Simulation summary

When the (111) facet of monoclinic BeW2S7 in C2 is calculated with r2SCAN+rVV10 (remark: may be polar), the specific surface energy is 0.24 J m⁻².
We ran HSE06+D3 on TaICl in F-43m and found that its formation energy from the elements is -0.71 eV atom⁻¹.
When InSe: monolayer InSe with 1 Au and 2 O added, and 1 Se removed, structure 1f8083 is calculated with our DFT code (PBEsol), the relative energy (starting structure = 0) is -2.63 eV.
We ran r2SCAN+rVV10 on the (001) facet of tetragonal TlPb2Se6 in I4/mcm and found that its electron work function is 4.37 eV.
We ran our DFT code (PBEsol) on Si: silicon with 3 N added, in charge state +1, structure 8815fb and found that its relative energy (starting structure = 0) is -0.79 eV.
When triclinic NbSe2Cl2 in P-1 is calculated with HSE06+D3, the volume per atom is 22.4 A^3/atom. Measurements on it find a volume of 23.68 Å³/atom (diffraction).
We ran DFT-r2SCAN on tetragonal TbNi2P2 in I4/mmm and found that its formation energy from the elements is -1.10 eV atom⁻¹.
When cubic Ac2NiCu in Fm-3m is calculated with DFT-r2SCAN, the formation energy from the elements is -0.05 eV atom⁻¹.
We ran DFT-r2SCAN on KSnCl3 in Cmc21 and found that its formation energy from the elements is -1.59 eV atom⁻¹.
We ran r2SCAN+rVV10 on hexagonal CsPd2Pb3 in P-6m2 and found that its total magnetic moment per atom is 0.00 μB/atom.
We ran VASP (PBEsol) on the B-segregated Σ11 (113) Pd GB and found that its grain boundary formation energy is 0.078 J m⁻², its solute embrittlement potency (EP) is -0.350 eV per solute, its segregation energy of the most weakly bound segregant is -0.681 eV and its grain boundary excess length is 0.261 angstrom.
We ran DFT-HSE06 on wurtzite GaAs and found that its theoretical minimum direct band gap is 1.35 eV. Measurements on GaAs (F-43m) find a band gap of 1.42 eV (300 K, bulk).
We ran r2SCAN+rVV10 on defect chalcopyrite CdAl2S4 and found that its volume per atom is 22.3 A^3/atom. As measured, it has a volume of 22.82 Å³/atom (diffraction).
When the (0001) facet of rhombohedral K2BaCe2As4 in R-3m is calculated with r2SCAN+rVV10, the specific surface energy is 0.10 J m⁻².
When tetragonal CsAcMo2O8 in I4/m is calculated with DFT-HSE06, the theoretical minimum direct band gap is 5.54 eV.
We ran r2SCAN+rVV10 on the (101) facet of tetragonal Bi2O2Se in I4/mmm and found that its specific surface energy is 0.66 J m⁻².
When triclinic Li7AlTa2O10 in P-1 is calculated with DFT-r2SCAN, the formation energy from the elements is -2.75 eV atom⁻¹.
When tetragonal ThPt3B in P4mm is calculated with r2SCAN+rVV10, the total magnetic moment per atom is 0.00 μB/atom.
When Ta2N3 in P-4m2 is calculated with DFT-r2SCAN, the formation energy from the elements is -1.25 eV atom⁻¹.
When Ni5PtBe4 in P4/nmm is calculated with DFT-PBE, the formation energy from the elements is -0.38 eV atom⁻¹.
When trigonal Gd2ScC2I in P-3m1 is calculated with DFT-r2SCAN (remark: the magnetic order is undecided), the largest site-resolved magnetic moment is 6.92 μB, the spontaneous magnetization is 0.00 T and the E(lowest non-FM order) − E(FM) is -0.9 meV per magnetic atom.
When AlSb on −2.25%-strained GaSb (cation first) is calculated with DFT-PBEsol, the barrier layer strain (absolute value) is 2.98 %.
When GaAs, doped with 10^18 cm⁻³ Ge, grown at 800 °C with anion share 0 and 10^−3.5 bar of hydrogen, annealed at 350 °C is calculated with our DFT code (r2SCAN) (remark: in holes, at the solubility limit), the log10 of the doping limit in cm⁻³ is 20.19.
We ran DFT-r2SCAN on tetragonal Gd2Co3P4 in P-4m2 and found that its crystallographic density D_x is 7.51 g/cc, its formation energy ΔE_cp relative to the most competing phases is 52 meV per atom, its cohesive energy E_c is 4.99 eV atom⁻¹ and its electronic DOS g(E_F) is 0.36 per eV per atom.